## D03 Fe3Ga (Fm-3m)
HSEsol results
a-axis length: 5.835 Å
experiment: a = 5.812 Å

## Ir1 Sb3 (Im-3, No. 204)
r²SCAN, corrected for spin-orbit coupling results
E_f: -0.39 eV/atom
experiment: formation enthalpy -182 kJ/mol (powder, high-temperature direct synthesis calorimetry)

## columbite MnNb2O6
B3LYP results
volume per atom: 12.1 Å^3/atom
experiment: volume 11.73 Å³/atom (diffraction)

## Ge1 Na2 S4 Sr1 (R3c, No. 161)
PBE0 results
computed energy band gap: 4.53 eV
experiment: optical gap 3.8 eV (at an unstated temperature, from the absorption edge)

## europium iron garnet (Eu3Fe5O12)
revPBE+D3 results
polycrystalline shear modulus G: 56.2 GPa
E (polycrystalline average): 147 GPa
isotropic Poisson's ratio: 0.311
C11: 206 GPa
C12: 91.6 GPa
C13: 91.6 GPa
experiment: shear modulus 74.5 GPa (garnet, 298 K, Hill average of single-crystal stiffnesses), Young's modulus 192.6 GPa (garnet, 298 K, Hill average of single-crystal stiffnesses), Poisson's ratio 0.293 (garnet, 298 K, Hill average of single-crystal stiffnesses), C11 251 GPa (ultrasonic velocities), C12 107 GPa (garnet, single crystal, 300 K)

## In (I4/mmm)
MS2 results
C33: 53.2 GPa
C44: 7.0 GPa
C66: 6.8 GPa
experiment: C33 44.4 GPa (single crystal, 293 K), C44 6.6 GPa (tetragonal), C66 12.2 GPa (tetragonal, single crystal, 300 K, adiabatic)

## rock-salt LaN (Fm-3m, No. 225)
HSE06+D3 results
computed energy band gap: 0.52 eV

## Cu1 Nb3 O8 (P21/c, No. 14)
vdW-DF2 results
computed E_g (direct): 0.86 eV
experiment: smallest direct gap 1.45 eV (powder, optical absorption edge)

## VAu2 (Cmcm)
vdW-DF3-opt2 results
spin moment per V atom: 1.82 Bohr magnetons

## Heusler Ru2TiSn (Fm-3m)
B3LYP results
computed energy band gap: 0.96 eV

## titanite-type CaSi2O5 (C2/c)
r²SCAN0, Reuss's bound, as under hydrostatic pressure results
bulk modulus B_0: 185 GPa
experiment: bulk modulus 178.2 GPa (single crystal, single-crystal X-ray diffraction to 5.9 GPa)

## sphalerite-type CuF
HSE06+D3 results
magnetic moment per atom: 0.00 Bohr magnetons per atom

## L12 Cu3Au (Pm-3m, No. 221)
r²SCAN+rVV10 results
v_L: 4.42 km s⁻¹
shear wave velocity: 2.10 km s⁻¹
Debye temperature θ_D: 297 K
experiment: Debye temperature 285 K (ordered L1_2, calorimetric)

## Cd4As2I3 (Pa-3), on the r2SCAN+rVV10 structure
r²SCANh results
computed energy band gap: 2.35 eV

## rutile-type MnF2
revPBE results
a-axis length: 5.009 Å
cell parameter along the c axis: 3.352 Å
experiment: a = 4.87, c = 3.3 Å (rutile)

## In1 K1 Se2 (C2/c, No. 15), on the r2SCAN+rVV10 structure
G₀W₀@r²SCAN results
computed E_g (direct): 3.14 eV
experiment: In1 K1 Se2 (C2/c): optical gap 2.71 eV (at an unstated temperature, from a Tauc plot of absorption, on a film)

## Cd1 Cs2 Ge3 S8 (P212121, No. 19)
PBEsol results
a-axis length: 7.410 Å
cell length b: 12.722 Å
cell parameter along the c axis: 16.995 Å
experiment: a = 7.419, b = 12.51, c = 17.084 Å (293 K, diffraction, on the paper's own axes)

## NaCl-type RbI
HSE06 results
computed E_g (direct): 4.76 eV
experiment: band gap 6.1 eV (rocksalt)

## B2 YIr
MACE-MPA-0 (a learned potential that was trained on PBE), at its own relaxed structure and not DFT's results
volume per atom: 20.3 Å^3/atom
experiment: volume 19.65 Å³/atom (diffraction)

## TiRh (P4/mmm)
rVV10 results
spin moment per Ti atom: 0.00 Bohr magnetons

## Cs-I
r2SCAN results
polycrystalline shear modulus G: 0.673 GPa
E (polycrystalline average): 1.80 GPa
isotropic Poisson's ratio: 0.336
C11: 2.2 GPa
C12: 1.7 GPa
C13: 1.7 GPa
experiment: shear modulus 0.64 GPa, Young's modulus 1.7 GPa, Poisson's ratio 0.295 (bcc, 298 K), C11 2.5 GPa (bcc, 298 K), C12 2.06 GPa (cubic, single crystal, 78 K)

## Ni1 O1 (Fm-3m, No. 225)
LDA results
polycrystalline shear modulus G: 76.0 GPa
E (polycrystalline average): 207 GPa
isotropic Poisson's ratio: 0.363
C11: 430 GPa
C12: 163 GPa
C13: 163 GPa
experiment: shear modulus 90.77 GPa (single crystal, 298 K), Young's modulus 231.9 GPa (single crystal, 298 K), Poisson's ratio 0.28 (single crystal, 298 K), C11 270 GPa, C12 125 GPa (298 K, ultrasonic)

## Heusler Ni2TaAl
AM05 results
a-axis length: 5.914 Å
experiment: a = 5.96 Å

## α-Mn2SiO4
r²SCAN+D4 results
a-axis length: 10.481 Å
cell length b: 6.235 Å
cell parameter along the c axis: 4.882 Å
experiment: a = 10.6, b = 6.258, c = 4.903 Å (diffraction, on the paper's own axes)

## Ba1 O8 Se1 V2 (Pnma, No. 62), on the r2SCAN structure
DD-RSH-CAM with spin-orbit coupling results
computed energy band gap: 4.65 eV
experiment: band gap 2.13 eV (powder, UV-vis diffuse reflectance)

## calcite-type MgCO3
B3LYP results
E_f: -2.20 eV/atom
experiment: formation enthalpy -1095.8 kJ/mol (magnesite, 298.15 K)

## Te3 Tl2 (Cc, No. 9)
HSE06 results
a-axis length: 12.147 Å
cell length b: 6.768 Å
cell parameter along the c axis: 10.429 Å
interaxial angle β: 121.57 deg

## 413 MAX phase AlTi4N3
AM05 results
remark: the same as without the splitting, since it is a metal in AM05
highest vibrational frequency at Γ including longitudinal-transverse optical splitting: 622 1/cm

## demicheleite-(Br) (BiSBr) (Pnma), on the r2SCAN+rVV10 structure
r²SCAN with spin-orbit coupling results
computed energy band gap: 1.68 eV
experiment: band gap 1.88 eV (SbSI type)

## CoSb2O6 (P42/mnm)
LAK results
a-axis length: 4.702 Å
cell parameter along the c axis: 9.418 Å
experiment: a = 4.64, c = 9.25 Å (trirutile)

## Ba1 Cu2 Ge1 S4 (P3121, No. 152)
r²SCAN0 results
computed energy band gap: 3.49 eV
experiment: band gap 2.47 eV (powder)

## L21 Pd2HfAl
PET-MAD (a learned potential that was trained on r²SCAN), at its own relaxed structure and not DFT's results
volume per atom: 16.2 Å^3/atom